First-principles data

Within SevenNet-0 (machine-learned potential), CdHgSeTe in Pmm2, no. 25 is found to have a cell volume per atom of 33.5 Å³ per atom. Within GGA-PBE, Na2Pt in P63/mmc is found to have a cell parameter a of 4.940 Å, a c of 6.134 Å, a density ρ of 6.176 g/cm^3, a mean nearest-neighbour (NN) spacing of 2.924 Å, a min. Pt–1NN distance of 2.852 Å and a distance from Pt to its farthest first-shell neighbor of 3.238 Å. SeO2 in P41212 was studied in GGA-PBE, where its cell volume per atom equals 16.2 Å³ per atom. In the lab, SeO2 (P42/mbc) shows a volume of 14.58 Å³/atom (139 K, diffraction). CaZrO3 in Cm (-2.4% biaxial strain in the (010) plane, other dimensions held) was studied in rigid-ion Morse (force field), where its strain energy equals 13.71 meV/atom and its average of the two in-plane principal stresses (tension taken as positive) equals -7.404 GPa. ordered Sn$_{0.5}$Ge$_{0.5}$O$_2$ in P2$_1$/c, no. 14 ((001) in-plane biaxial strain of -0.5%) was studied in GGA-PBEsol, where its computed E$_g$ (direct) equals 1.076 eV. Within GGA-PBE, Sc3W3As2 in Amm2 (at 2 GPa) is found to have a cell parameter a of 4.747 Å, a b lattice parameter of 6.073 Å, a c of 9.511 Å, a density ρ of 10.13 g/cm^3, a mean nearest-neighbour (NN) spacing of 2.770 Å and a d$_{avg}$ (As site to first-shell neighbours) of 2.979 Å. ordered InP$_{0.75}$As$_{0.25}$ in R3m, no. 160 was studied in GFN1-xTB (tight binding), where its cell volume per atom equals 26.9 Å³ per atom. Within DFT-LDA, marcasite-type OsP$_2$ (uniaxial strain ε = -1% along [100]) is found to have a strain energy of 1.653 meV/atom and a tension-positive uniaxial stress of -3.592 GPa. Within GGA-PBE, CuBiS$_2$ in P3m1, no. 156 (at 6 gigapascals) is found to have a cell volume per atom of 21.9 Å³ per atom. Experimentally, CuBiS2 (Pnma) at ambient pressure has a volume of 21.81 Å³/atom (diffraction). In2TeSe in R3m was studied in DFT-LDA, where its lowest q = 0 optical phonon frequency ν$_{opt}$ (minus sign if imaginary) equals 36.28 1/cm. Cd8S5Se3 in Pm (+0.5% uniaxial strain along [001]) was studied in DFT-LDA, where its cell volume per atom equals 25.3 Å³ per atom. Within GGA-PBE, NbWO$_4$ in Cmmm, no. 65 (at 4 gigapascals) is found to have a DOS within ~0.2 eV of E$_F$ of 0.484 states/eV per atom. Within DFT-LDA, AuPdSn$_2$ in P-31m, no. 162 (remark: doubtful) is found to have a DOS within ~0.4 eV of E$_F$ of 0.368 states/eV per atom. Within DFT-LDA, Mg$_2$CdZnO$_4$ in P4/mmm, no. 123 is found to have an E$_{form}$ of -2.17 eV atom⁻¹. MgS$_3$ in P-42$_1$m, no. 113 was studied in WC, where its harmonic average of the effective mass of holes over crystal directions equals 0.619 m_0, its elastic stiffness c11 equals 102.9 GPa, its elastic stiffness c12 equals 62.74 GPa, its elastic stiffness c13 equals -0.27 GPa and its elastic stiffness c33 equals 20.75 GPa. Within PET-OMat-S (machine-learned potential), AsGa$_3$N$_4$ in P3m1, no. 156 (remark: without LO-TO splitting) is found to have a top zone-centre optical mode of 602 1/cm. Within vdW-DF, VOS in Pmn2$_1$, no. 31 is found to have a DOS within ~0.2 eV of E$_F$ of 0.462 states/eV per atom, a degree of spin polarisation around E$_F$ of 44.21 % and a max. atomic spin moment m$_s$ of 0.909 Bohr magnetons. In$_2$Al$_5$P$_7$ in I-4m2, no. 119 was studied in GFN1-xTB (tight binding), where its elastic stiffness c44 equals 39.82 GPa. Within MACE-MPA-0 (machine-learned potential), Fe3Cu4In in Pmmm is found to have a lowest q = 0 optical phonon frequency ν$_{opt}$ (minus sign if imaginary) of 87.30 1/cm. Within r²SCAN, BaCa$_2$Ti$_3$O$_9$ in Cmmm, no. 65 is found to have a computed E$_g$ (direct) of 2.500 eV. Within GLLB-SC, MgZnO2 in R3m (+1.5% biaxial strain in the (0001) plane) is found to have a computed band-gap energy of 3.72 eV. In the lab, Mg0.5Zn0.5O (alloy) shows a band gap of 4.5 eV (film). Within PET-OMat-S (machine-learned potential), VNi$_2$ in I4/mmm, no. 139 (remark: without LO-TO splitting) is found to have a top zone-centre optical mode of 268 1/cm. GaAlO$_3$ in R3c, no. 161 was studied in GGA-PBE, where its cell parameter a equals 4.931 Å, its c equals 13.32 Å, its density ρ equals 5.138 g/cm^3 and its mean nearest-neighbour (NN) spacing equals 1.900 Å. FeCoPd in P3m1, no. 156 was studied in GGA-PBEsol, where its cell volume per atom equals 12.3 Å³ per atom. Within GGA-PBE, HfMo$_2$Se$_6$ in P-3m1, no. 164 is found to have a DOS within ~0.2 eV of E$_F$ of 0.381 states/eV per atom. ordered In$_{0.5}$Ga$_{1.5}$O$_3$ in R3, no. 146 (uniaxial strain ε = +0.75% along [0001]) was studied in PET-OMAD-S (machine-learned potential), where its cell volume per atom equals 10.5 Å³ per atom. Cs$_2$SnI$_6$ in Fm-3m, no. 225 was studied in rSCAN, where its cell volume per atom equals 46.1 Å³ per atom. In experiments on Cs2SnI6 (Fm-3m), the volume is 43.67 Å³/atom (293 K, diffraction). Pr2Cr3CoGe4 in P-4m2 was studied in GGA-PBE, where its cell volume per atom equals 18.3 Å³ per atom. Within RPBE, Si$_3$GeSn$_2$ in Cm, no. 8 is found to have a DOS within ~0.2 eV of E$_F$ of 0.076 states/eV per atom. Within GGA-PBEsol, a two-dimensional (2D) nanosheet of GaS (uniaxial strain of -1.6% parallel to the shortest primitive vector) is found to have a strain energy of 2.049 meV/atom. Within HSE06@PBE, KLaZr$_2$O$_6$ in Amm2, no. 38 is found to have a computed band-gap energy of 5.25 eV. ordered Mo$_{0.5}$W$_{0.5}$O$_2$ in Pc, no. 7 was studied in GGA-PBE, where its DOS within ~0.4 eV of E$_F$ equals 0.363 states/eV per atom.